Computed values

1. monoclinic W17O47 in P2/m: HSE06 volume 13 Å³/atom; vs measured: volume = 13.41 Å³/atom (diffraction)
2. rhombohedral BiSb3Te6 in R3m: HSE06+D3 volume 31 Å³/atom
3. tetragonal Mn3FeCo4 in P4/mmm: r2SCAN volume 11 Å³/atom
4. Fe3Ni12Rh in P4/mmm: r2SCAN volume 11 Å³/atom
5. orthorhombic DyZr2 in Cmcm: r2SCAN volume 26 Å³/atom
6. tetragonal Zn2SeS in P-4m2: r2SCAN+rVV10 volume 21 Å³/atom
7. tetragonal ScTiAs in P4/nmm: r2SCAN volume 18 Å³/atom
8. L12 Ni3In: r2SCAN volume 13 Å³/atom
9. L10 NiPt in P4/mmm: OFR2 volume 13 Å³/atom
10. orthorhombic Sc4ZnS2 in Cmcm: PBEsol volume 19 Å³/atom
11. cubic HfMoRe2 in Fm-3m: r2SCAN volume 16 Å³/atom
12. monoclinic NaGaP in C2/m: HSE06 volume 22 Å³/atom